DFT results

Ag-Cu-Al compound AgCu₂Al₂ (P4/mbm, #127) by rev-vdW-DF2 → average DOS within approximately ±0.4 eV of the Fermi level 0.267 states/eV per atom
In-Ga compound InGa₂ (Fd3̄m, #227), substitutional Hg impurity at the In site, 1 of 8 replaced by BEEF-vdW (remark: doubtful) → average DOS within approximately ±0.4 eV of the Fermi level 0.468 states/eV per atom
ordered SnSe₀.₂₅Te₀.₇₅ (P2/c, #13), substitutional N impurity at the Se site, 1 of 4 replaced by MACE-MPA-0 (machine-learned potential) → ΔE_sub 2.4 eV
CeRuSn (C2/m) by HSE06 (remark: doubtful: it includes the strain energy of another functional's geometry) → formation energy -0.9 eV per atom
TiNbCSn (P-3m1), neutral C vacancy (next to 6 Nb), 32-atom cell, from the pure elements by r2SCAN+SOC → ΔEf 2.1 eV
Sr3As2 (P-3m1), (0001) surface, 6.7 Å film by TASK (remark: doubtful) → calculated bandgap 2.5 eV
Nb-Mo compound Nb₈Mo (I4/mmm, #139), (100) surface, film thickness 9.8 Å by r2SCAN+SOC → work function 3.6 eV
Co-Pt compound CoPt₃ (Pmmm, #47) by HSE06 (remark: doubtful: it includes the strain energy of another functional's geometry) → formation energy -0.3 eV per atom
Ba₃Co₄Ge₄ (barium cobalt germanide) (I4̄3m, #217), neutral Co self-interstitial, 33-atom simulation cell by PBEsol → average DOS within approximately ±0.4 eV of the Fermi level 0.793 states/eV per atom
ordered Cd₀.₈Hg₀.₂Te (010) surface (Cm, #8), film thickness 6.9 Å by HSE06 → calculated bandgap 2.0 eV; vs experiment: bulk Cd0.8Hg0.2Te (alloy, F-43m): band gap = 1.05 eV (300 K, optical transmission)
InSbS3 (C2/m), sheet, 1 layer by r2SCAN+D3(BJ) → formation energy -0.5 eV per atom
Mg5Zn3O8 (I4/mmm), Al substituting for Mg (site 2 of 2), 1 in 10 by r2SCAN+D3(BJ)-ATM (remark: doubtful) → total magnetization of the cell 0.194 μB, largest single-site spin moment (m_max) 0.034 μB
C₂N₅Nb₂W₅ (P6̄m2, #187), substitutional P impurity at the N site (site 3 of 3), doped with 20% phosphorus by LDA+SOC → average DOS within approximately ±0.4 eV of the Fermi level 0.324 states/eV per atom
PdZn5 (Cmmm), (010) surface, 17.3 Å film by PBEsol → surface energy per unit area 1.3 J/m^2
BrRhTe (P3m1, #156), 2D form, number of layers: 2 by HISS (remark: doubtful) → ionisation energy 5.7 eV
AsBiSe₃ (R3m, #160), 2D form, number of layers: 3 by r2SCAN → electron affinity 5.0 eV